Li2B4O7 (space group I41cd, #110) | B3LYP, Reuss's bound, as under hydrostatic pressure | K_0: 40 GPa
palmierite-type Sr3(PO4)2 | PBEsol, Reuss's bound at 300 K, on the crystal relaxed again in that | K_0: 86 GPa; vs experimental value: bulk modulus 89.5 GPa (powder, room-temperature synchrotron XRD in multianvil press to 20 GPa)
YAB (YAl3(BO3)4) (space group R32, #155) | optB86b-vdW | K_0: 194 GPa
Nb2AlC MAX phase (space group P63/mmc) | r²SCAN+D4 | K_0: 188 GPa; vs experimental value: bulk modulus 165 GPa (polycrystal, ultrasonic speeds of sound)
galena (PbS) (space group Fm-3m) | r²SCAN0 | K_0: 61 GPa; vs experimental value: bulk modulus 51 GPa (alpha, rock salt (B1), angle-dispersive powder XRD in DAC)
hcp Hf | HSE06 | K_0: 111 GPa; vs experimental value: bulk modulus 109 GPa (300 K)
α-Al2O3 (space group R-3c, #167) | AM05 | K_0: 241 GPa; vs experimental value: bulk modulus 252 GPa (300 K, isothermal, isotropic average from single-crystal moduli)
Re2C (space group P63/mmc, #194) | BEEF-vdW | K_0: 393 GPa; vs experimental value: bulk modulus 375 GPa (single crystal, single-crystal XRD under compression)
bixbyite Sc2O3 | LDA | K_0: 194 GPa; vs experimental value: bulk modulus 198 GPa (single crystal, equation of state)
Y3Al5O12 garnet | B3LYP | K_0: 178 GPa; vs experimental value: bulk modulus 187 GPa (garnet, single crystal, from measured elastic constants, Brillouin scattering)
FeAl2O4 (space group Fd-3m, #227) | r²SCAN+D4 | K_0: 211 GPa; vs experimental value: bulk modulus 193.9 GPa (normal spinel, literature compression study)
zinc-blende BAs | PET-MAD, Reuss's bound at 300 K, on a structure that the potential relaxed and DFT didn't | K_0: 124 GPa; vs experimental value: bulk modulus 142 GPa (cubic, single crystal)
fcc Ca (space group Fm-3m) | vdW-DF2 | K_0: 17 GPa; vs experimental value: bulk modulus 17.5 GPa (298 K)
NaCl-type NaI | r²SCAN+rVV10 | K_0: 19 GPa; vs experimental value: bulk modulus 15.1 GPa (piston volume)
otavite (CdCO3) | HSE06+D3, Reuss's bound, as under hydrostatic pressure | K_0: 101 GPa; vs experimental value: bulk modulus 97 GPa
hcp Ho (space group P63/mmc) | optB86b-vdW | K_0: 44 GPa; vs experimental value: bulk modulus 40.2 GPa (hexagonal)
spinel CdCr2Se4 (space group Fd-3m) | MS2 | K_0: 75 GPa; vs experimental value: bulk modulus 81 GPa (powder, 300 K, synchrotron XRD in helium)
hcp Er | PBE+D3 | K_0: 46 GPa; vs experimental value: bulk modulus 41.1 GPa
hexagonal close-packed Tc | B3LYP | K_0: 306 GPa; vs experimental value: bulk modulus 278 GPa (hcp, polycrystal, 298 K)
CoCO3 (space group R-3c, #167) | PBE, Reuss's bound, as under hydrostatic pressure | K_0: 111 GPa; vs experimental value: bulk modulus 125 GPa (calcite structure, powder, 300 K, high-pressure energy-dispersive XRD)
EuB6 (space group Pm-3m, #221) | r²SCAN+D4 | K_0: 160 GPa; vs experimental value: bulk modulus 167 GPa (200 K, from elastic constants)
CuSe3Br (space group Pmna) | PBE | K_0: 17 GPa
rutile ZnF2 (space group P42/mnm) | LAK | K_0: 120 GPa; vs experimental value: bulk modulus 105.2 GPa (adiabatic)
zinc-blende CdS (space group F-43m) | HSE06+D3 | K_0: 66 GPa; vs experimental value: CdS (P63mc): bulk modulus 62 GPa
BaTiSi3O9 (space group P-6c2) | PET-OMat, Reuss's bound at 300 K, on a structure that the potential relaxed and DFT didn't | K_0: 103 GPa; vs experimental value: bulk modulus 117.9 GPa (benitoite, low-pressure hexagonal, single crystal, single-crystal X-ray diffraction compression)
monoclinic Cu6Sn5 | r²SCAN0 | K_0: 95 GPa; vs experimental value: bulk modulus 84.4 GPa (ultrasonic pulse-echo)
FeV2O4 (space group Fd-3m) | LAK | K_0: 194 GPa
rock-salt LiBr (space group Fm-3m, #225) | PET-OMAD, Reuss's bound at 300 K, on a structure that the potential relaxed and DFT didn't | K_0: 22 GPa; vs experimental value: bulk modulus 23.8 GPa (NaCl structure, 298 K, adiabatic)
Cs2KMnF6 (space group Fm-3m, #225) | LDA | K_0: 49 GPa
Gd3Ga5O12 (space group Ia-3d, #230) | vdW-DF-cx | K_0: 165 GPa; vs experimental value: bulk modulus 171.9 GPa (garnet, single crystal, 298 K, Hill average of single-crystal constants, adiabatic, ultrasonic pulse)
rutile-type NiF2 | r²SCAN+D4 | K_0: 129 GPa; vs experimental value: bulk modulus 119.75 GPa (298 K, isothermal)
rock-salt TiN (space group Fm-3m) | optB86b-vdW | K_0: 292 GPa; vs experimental value: bulk modulus 318 GPa (rock-salt)